DFT results

LaFI$_{2}$, Bi$_\text{La}$ defect in a sheet, 1 out of 9 by DFT (r2SCAN) => ΔE$_{sub}$ 6.14 eV
Sc$_{2}$Sb$_{2}$Se$_{3}$Te$_{3}$ (Cm), 2D sheet, 2-layer slab by PET-OMAD-S+D3(BJ) (machine-learned potential) => cleaving energy 0.82 J m⁻²
BaSc4Al5 (P4/mmm), (110) surface, 9.8 Å film by rev-vdW-DF2 (remark: doubtful: it includes the strain energy of another functional's geometry) => γ$_{surf}$ 1.07 J m⁻²
GaAl$_{2}$As$_{3}$ (Pmn2$_{1}$) by optB86b-vdW => calculated band gap 1.31 eV
BeZnS$_{2}$ (Pna2$_{1}$), Cu$_\text{Zn}$ defect, 1 out of 8 by DFT-PBEsol => ΔE$_{sub}$ 1.84 eV
Ni$_{5}$GeAs$_{2}$, (001) surface slab, roughly 11 angstroms thick, using the ordered phase's crystallographic axes by DFT-PBEsol => work function Φ 4.96 eV
CsCuZrSe3 (Cmcm), Sb substituting for Se (6-fold site), 1 in 18 by SCAN+rVV10 (remark: doubtful: it includes the strain energy of another functional's geometry) => ΔE$_{sub}$ 2.69 eV
TiPt$_{2}$Ga (P6$_{3}$/mmc), (10$\bar{1}$0)-oriented surface, 3.6 Å slab by DFT-PBEsol => electronic density of states near the Fermi level (within about 0.2 eV) 1.147 states/eV per atom
Mg3Hf2 (R-3m), W substituting for Hf, 1 in 14 by DFT (LDA) => electronic density of states near the Fermi level (within about 0.4 eV) 0.699 states/eV per atom
GdCd2 (P6/mmm), Lu substituting for Gd, 16.7% Lu by DFT (r2SCAN) => electronic density of states near the Fermi level (within about 0.4 eV) 0.591 states/eV per atom, spin polarisation of the electronic states near the Fermi level 16.04 %, total magnetic moment per cell 38.81 μB, largest atomic spin magnetic moment 7.469 μB
tetragonal HfO$_{2}$, W$_\text{Hf}$ defect, dopant: W, 12.5% by DFT-PBEsol (remark: doubtful) => calculated largest eigenvalue gap in the neighborhood of the Fermi level 2.785 eV; vs expt.: undoped HfO2 (phase not stated): band gap 5.5 eV
Ba$_{2}$In$_{2}$O$_{5}$ (C2/m) by HISS => calculated largest eigenvalue gap in the neighborhood of the Fermi level 4.086 eV, calculated energy of the lowest unoccupied state relative to the highest occupied state 4.086 eV; vs expt.: Ba2In2O5 (Ima2): optical gap 2.94 eV (at an unstated temperature, by diffuse reflectance spectroscopy, on a polycrystal)